Q: What does PBE+D3(BJ) give for a 2D slab of Sn3SSe5 [R3] (2-layer slab)?
A: The mean distance to the nearest neighbour is 2.667 Å, the height between the outermost atoms is 9.203 Å and the mean spacing of the layers is 5.993 Å.

Task: estimate the SevenNet-0 (machine-learned potential) result for an ordered Mg0.25Cd0.75Se0.5Te0.5(11-20) slab [P3m1] (6.8 Å slab).
Answer: surface energy 0.21 J/m2

Q: What does MACE-MPA-0 (machine-learned potential) give for ordered In1.5Al0.5O3 [Cm]?
A: The formation energy is -1.99 eV/atom.

Task: estimate the PBE result for the (100) surface of Ge5Si [Imm2] (4.0 Å film, hydrogen-capped).
Answer: ionization energy 4.91 eV

Task: estimate the PBEsol result for ordered In0.2Ga0.2Al0.6As [Cm] (remark: doubtful).
Answer: mean electronic relative permittivity 11.33 and long-wavelength refractive index (mean over directions) 3.366

Task: estimate the PBE result for Si3GeSn2 [Imm2].
Answer: transverse speed of sound in a polycrystal 3.145 km/s and elastic Debye temperature 349.7 K

Task: estimate the r²SCAN result for a SrPd2BiP(110) slab [I4mm] (6.6 Å slab).
Answer: surface energy 0.68 J/m2

Task: estimate the HSE06@PBE result for a neutral Se vacancy in zinc-blende ZnSe [F-43m] (32-atom cell).
Answer: computed widest gap near the Fermi level 2.544 eV and computed gap between filled and empty levels 2.544 eV
In experiments on undoped ZnSe (F-43m), the band gap is 2.7 eV (bulk).

Task: estimate the PBE result for the (100) surface of HgMg2SeTe2 [Imm2] (6.7 Å film).
Answer: electron affinity 3.75 eV

Task: estimate the AM05 result for an InGaS3(010) slab [Cc] (10.0 Å slab) (remark: doubtful: it includes the strain energy of another functional's geometry).
Answer: surface energy 0.59 J/m2

Q: What does PBE+D3(BJ) give for a Br substitutional on Te (Br_Te) in ordered MoS0.5SeTe0.5 [P3m1] (doped at 1 in 4, biaxially strained by +1.5% in the (0001) plane)?
A: The lattice constant a is 3.348 Å, the lattice constant c is 12.69 Å, the mean distance from the doped site to its 3 nearest neighbours is 2.621 Å and the change in volume per atom is -0.152 %.

Q: What does PBEsol give for a B27 TiSi(001) slab (9.9 Å slab)?
A: The density of states within about 0.2 eV of the Fermi level is 0.815 states/eV per atom.

Q: What does MEAM (force field) give for a CoCu(100) slab [C2/m] (4.1 Å slab)?
A: The surface energy is 1.39 J/m2.

Task: estimate the PBEsol result for ordered LiMg0.5Cd0.5Ag2 [R-3m].
Answer: density of states within about 0.4 eV of the Fermi level 0.320 states/eV per atom

Task: estimate the HSEsol result for a 2H-ScCuO2(11-20) slab [P63/mmc] (8.0 Å slab).
Answer: ionization energy 4.85 eV

Task: estimate the r²SCAN result for the neutral Sn vacancy (V_Sn) (site 2 of 2) in ordered Sn0.75Ge0.25O2 [Immm] (supercell size: 24 atoms).
Answer: net spin moment of the cell 4 μB and largest spin moment on one atom 0.695 μB

Task: estimate the PBE result for a H substitutional on O (H_O) (next to 3 Mg and 1 Zn) in ordered Mg0.5Zn0.5O [P3m1] (1 in every 16 substituted).
Answer: lattice constant a 3.319 Å, lattice constant c 10.49 Å, mean distance from the doped site to its 4 nearest neighbours 2.162 Å and change in volume per atom 1.826 %

Q: What does rev-vdW-DF2 give for alpha-MoO3 [Pnma]?
A: The formation energy is -2.08 eV/atom.
When it is measured, the formation enthalpy is -745.3 kJ/mol (298 K, Kubaschewski thermochemical tables).

Q: What does PBEsol give for an ordered Rb0.5K0.5Cl(11-20) slab [R-3m] (4.5 Å slab)?
A: The surface energy is 0.22 J/m2.

Task: estimate the PBE result for the (110) surface of FeCo3B2 [Fmm2] (5.5 Å film).
Answer: work function 4.56 eV

Task: estimate the LDA result for the (001) surface of HfWO4 [P21/c] (5.1 Å film).
Answer: ionization energy 4.77 eV

Q: What does PBE give for cubic antiperovskite Rb3AuO?
A: The volume is 36.3 Å³/atom.
As measured, it has a volume of 33.29 Å³/atom (diffraction).

Q: What does TPSS give for an ordered Si0.5Ge0.5(100) slab [Pmma] (hydrogen-terminated film, 15.8 Å thick)?
A: The electron affinity is 3.66 eV.

Q: What does r2SCAN+rVV10 give for a Sn substitutional on Sb (Sn_Sb) in ordered InP0.5As0.25Sb0.25 [P1] (1 in every 4 substituted) (remark: doubtful)?
A: The net spin moment of the cell is 0.167 μB and the largest spin moment on one atom is 0.020 μB.

Task: estimate the LDA result for a C substitutional on B (C_B) in Li3Zr2Ir3B [R3m] (1 in every 4 substituted) (remark: doubtful: it includes the strain energy of another functional's geometry).
Answer: substitution energy 0.92 eV

Task: estimate the PBEsol result for CaInAlO4 [R3m].
Answer: lowest optical phonon at the zone centre (negative if imaginary) 86.73 cm⁻¹

Task: estimate the PBE result for a PdNiGe2(100) slab [Pmn21] (7.0 Å slab).
Answer: work function 4.52 eV

Task: estimate the PBE result for HfSnO4 [Cmmm].
Answer: volume 12.7 Å³/atom

Task: estimate the PET-OMat-S (machine-learned potential) result for an ordered In0.8Ga0.2Bi(100) slab [I-4m2] (7.2 Å slab).
Answer: surface energy 0.26 J/m2

Task: estimate the r²SCAN result for K3NaAg8S6 [Cm].
Answer: formation energy -0.58 eV/atom

Task: estimate the PBEsol result for a Bi substitutional on Sb (Bi_Sb) in Ga3PAsSb [P3m1] (1 in every 4 substituted).
Answer: lattice constant a 4.068 Å, lattice constant c 10.00 Å, mean distance from the doped site to its 4 nearest neighbours 2.637 Å and change in volume per atom 0.876 %

Q: What does PBEsol give for Ru [Fm-3m]?
A: The volume is 13.4 Å³/atom.
Experimentally, Ru (P63/mmc) has a volume of 13.55 Å³/atom (diffraction).